First-principles data

Formula, Symmetry, System, observed, Functional, Result
WSe2 (tungsten selenide), P4_2/mnm, -, "WSe2 (hexagonal, P63/mmc): density 9 g/cm³", PBEsol, calculated density 9.038 g/cm^3; average nearest-neighbour interatomic distance 2.478 Å; lattice constant a 6.156 Å; length of lattice vector c 3.314 Å; average nearest-neighbor distance at the 3-coordinate Se site 2.494 Å
Na3LiBrCl3, Ima2, -, -, PBE, calculated density 1.869 g/cm^3; average nearest-neighbour interatomic distance 2.552 Å; lattice constant a 8.649 Å; b-axis length 8.769 Å; length of lattice vector c 12.29 Å
TaSnS4 (tantalum tin sulfide), Cmmm, -, -, PBEsol, calculated density 5.447 g/cm^3; average nearest-neighbour interatomic distance 2.450 Å; lattice constant a 8.316 Å; b-axis length 8.465 Å; length of lattice vector c 3.706 Å; average nearest-neighbor distance at the 6-coordinate Ta site 2.441 Å
intermetallic MnFe5Ni6, P4/mmm, -, -, PBEsol, calculated density 8.883 g/cm^3; average nearest-neighbour interatomic distance 2.454 Å; lattice constant a 2.454 Å; length of lattice vector c 21.30 Å; average nearest-neighbor distance at the 12-coordinate Fe site 2.475 Å
SrCd2Ge2, I4/mmm, -, "density 6.28 g/cm³ (ThCr2Si2 type, X-ray density, X-ray diffraction), a = 4.56, c = 11.63 Å (diffraction)", r2SCAN, calculated density 6.342 g/cm^3; average nearest-neighbour interatomic distance 2.822 Å; lattice constant a 4.545 Å; length of lattice vector c 11.60 Å; average nearest-neighbor distance at the 4-coordinate Cd site 2.800 Å
half-Heusler LaPtBi, F-43m, -, a = 6.83 Å, PBEsol, calculated density 11.16 g/cm^3; average nearest-neighbour interatomic distance 2.972 Å; lattice constant a 6.863 Å; average nearest-neighbor distance at the 4-coordinate La site 2.972 Å
NbSiC2, R3m, -, -, PBE, calculated density 4.855 g/cm^3; average nearest-neighbour interatomic distance 1.967 Å; lattice constant a 3.207 Å; length of lattice vector c 16.71 Å; average nearest-neighbor distance at the 4-coordinate Nb site 2.088 Å
intermetallic NbMo7, C2/m, -, -, LDA, calculated density 10.34 g/cm^3; average nearest-neighbour interatomic distance 2.702 Å; lattice constant a 5.431 Å; b-axis length 8.858 Å; length of lattice vector c 5.414 Å; lattice parameter β (conventional cell) 109.5 °
Na2VNbO6 (sodium vanadium niobium oxide), Fm-3m, -, -, r2SCAN, calculated density 4.224 g/cm^3; average nearest-neighbour interatomic distance 2.042 Å; lattice constant a 7.660 Å; average nearest-neighbor distance at the 12-coordinate Na site 2.709 Å
cubic NbC, -, -, "density 7.6 g/cm³ (rock-salt), a = 4.5 Å (fcc)", LDA, calculated density 8.018 g/cm^3; average nearest-neighbour interatomic distance 2.215 Å; lattice constant a 4.430 Å; average nearest-neighbor distance at the 6-coordinate Nb site 2.215 Å
MgZn2O3 (magnesium zinc oxide), Cmc2_1, "Cmc21 ordering, 44% unlike pairs", -, PBEsol, calculated density 4.739 g/cm^3; average nearest-neighbour interatomic distance 1.969 Å; lattice constant a 3.261 Å; b-axis length 16.83 Å; length of lattice vector c 5.186 Å
PbNbCSn, P3m1, -, -, rev-vdW-DF2, calculated density 8.157 g/cm^3; average nearest-neighbour interatomic distance 2.439 Å; lattice constant a 3.433 Å; length of lattice vector c 25.78 Å; average distance from the Nb site to its first coordination shell 2.050 Å
ReMoS2Se2, Pm, -, -, PBE+D3(BJ), calculated density 7.619 g/cm^3; average nearest-neighbour interatomic distance 2.426 Å; lattice constant a 5.628 Å; b-axis length 3.167 Å; length of lattice vector c 6.442 Å; lattice parameter β (conventional cell) 106.8 °
InSbSeTe2, Imm2, -, -, PBEsol, calculated density 6.668 g/cm^3; average nearest-neighbour interatomic distance 2.963 Å; lattice constant a 4.261 Å; b-axis length 6.055 Å; length of lattice vector c 22.03 Å; average nearest-neighbor distance at the 6-coordinate In site 3.026 Å
L12 Pd3Fe, -, (001) in-plane biaxial strain of +1.2%, -, PBEsol, calculated density 11.03 g/cm^3; average nearest-neighbour interatomic distance 2.701 Å; minimum distance from Pd to its nearest neighbors 2.701 Å; maximum distance from Pd to its first-shell neighbors 2.737 Å; strain component in the direction normal to (001) -1.528 %
SnGe2Se3, P-3m1, -, -, PBE, calculated density 5.721 g/cm^3; average nearest-neighbour interatomic distance 2.871 Å; lattice constant a 4.087 Å; length of lattice vector c 10.05 Å; average nearest-neighbor distance at the 6-coordinate Se site 2.895 Å